Simulation summary

- AuCoLa₂Mg in No. 123: mBEEF formation enthalpy -0.4 eV per atom
- CdP₂ in No. 33: HSE volume per atom 23 Å^3/atom; vs measured: volume 23.07 Å³/atom (diffraction)